{"compound": "aluminum yttrium lutetium oxide AlY2LuO6", "space_group": "P3m1", "method": "r2SCAN", "average volume per atom [Å³/atom]": 12.3}
{"compound": "Pd-Ag compound Pd3Ag", "space_group": "I4/mmm", "method": "PET-OMAD-S (machine-learned potential)", "average volume per atom [Å³/atom]": 15.0}
{"compound": "gold indium aluminum selenide AuIn4AlSe8", "space_group": "P-42m", "method": "PET-OMAD-S (machine-learned potential)", "average volume per atom [Å³/atom]": 27.1}
{"compound": "ω-Ta", "space_group": "P6/mmm", "method": "HSE03", "average volume per atom [Å³/atom]": 18.5, "measured": "Ta (P-421m): volume 18.44 Å³/atom (295 K, diffraction)"}
{"compound": "Ti4N3O", "space_group": "Cmmm", "method": "TM", "average volume per atom [Å³/atom]": 9.6}
{"compound": "nickel silicide NiSi", "space_group": "Immm", "method": "HSE06", "remark": "doubtful: it relaxed to a cell whose proportions differ from the given one's by over 8%", "average volume per atom [Å³/atom]": 12.0, "measured": "NiSi (Pnma): volume 12.10 Å³/atom (diffraction)"}
{"compound": "SnO", "space_group": "P63mc", "method": "r2SCAN+rVV10", "average volume per atom [Å³/atom]": 16.6, "measured": "SnO (P4/nmm): volume 18.13 Å³/atom (296 K, diffraction)"}
{"compound": "CuAgZnGeS4", "space_group": "I-4", "method": "PBEsol", "average volume per atom [Å³/atom]": 19.5}
{"compound": "GdCuO2", "space_group": "P63/mmc", "system": "at 3 GPa", "method": "rigid-ion Morse (force field)", "remark": "doubtful: it relaxed to a cell whose proportions differ from the given one's by over 8%", "average volume per atom [Å³/atom]": 15.3}
{"compound": "ZrAu2CuZn2", "space_group": "C2/m", "method": "r2SCAN+SOC", "average volume per atom [Å³/atom]": 16.3}
{"compound": "K5AuO2Se", "space_group": "P4/mmm", "method": "PBEsol", "average volume per atom [Å³/atom]": 27.7}
{"compound": "Ir4SbAs3Te4", "space_group": "Cm", "method": "r2SCAN", "average volume per atom [Å³/atom]": 21.3}